First-principles data

SnGe2SiSe8 (P-4) | DFT (r2SCAN) | formation energy: -0.4 eV per atom
SrTiN2 (P4/nmm) | DFT-LDA | calculated band gap: 0.7 eV [experiment: band gap 1.63 eV (polycrystal, optical absorption edge)]
LaTaTe4 (Cmc21) | DFT (PBEsol) (remark: doubtful: it relaxed to a cell whose proportions differ from the given one's by over 8%) | formation energy: -0.6 eV per atom
TiIrAgAl6 (P4mm) | WC | density of states within about 0.2 eV of the Fermi level: 0.398 states/eV per atom
ordered Fe3Sn0.5Ge0.5 (P4/mmm) | DFT (r2SCAN) | net magnetic moment: 2.0 μB per atom
ordered GaP0.8Sb0.2 (Imm2) | rev-vdW-DF2 | mean electron effective mass: 0.08 electron masses
Hf2GaN (P63/mmc), +1.5% strain along [1-100], no Poisson relaxation | PET-OMat-S (machine-learned potential) (remark: without LO-TO splitting) | highest zone-center phonon frequency: 527 cm⁻¹
NiSn4 (I4/mmm), -1.2% (001) biaxial strain | DFT (PBEsol) | lowest optical phonon at the zone centre (negative if imaginary): 35.96 cm⁻¹
orthorhombic tridymite (SiO2) (C2221), +0.8% uniaxial deformation along [100] | DFT (PBEsol) | lowest optical phonon at the zone centre (negative if imaginary): 39.55 cm⁻¹
HfPtAg2 (I4/mmm) | DFT (PBEsol) | elastic Debye temperature: 250.5 K
ScGaAl2N4 (P3m1), -0.5% uniaxial deformation along [0001] | MACE-MPA-0 (machine-learned potential) | volume: 12 Å³ per atom
Sc2RuCo3 (R-3m) | PBEsol+SOC | density of states within about 0.2 eV of the Fermi level: 1.193 states/eV per atom | largest spin moment on one atom: 0.793 μB | largest orbital moment on one atom, in size: 0.058 μB
Hf2PTe2 (C2/m) | DFT (PBEsol) | density of states within about 0.4 eV of the Fermi level: 0.327 states/eV per atom
BaSr3Co2Pd2N2 (Fmmm) | r²SCAN+SOC | density of states within about 0.2 eV of the Fermi level: 0.403 states/eV per atom
BaIrSnO6 (P312), on the lattice of BaIrGeO6 | DFT (r2SCAN) | largest spin moment on one atom: 1.312 μB
Pd2Si (I4/mmm) | vdW-DF2 (remark: without LO-TO splitting) | highest zone-center phonon frequency: 245 cm⁻¹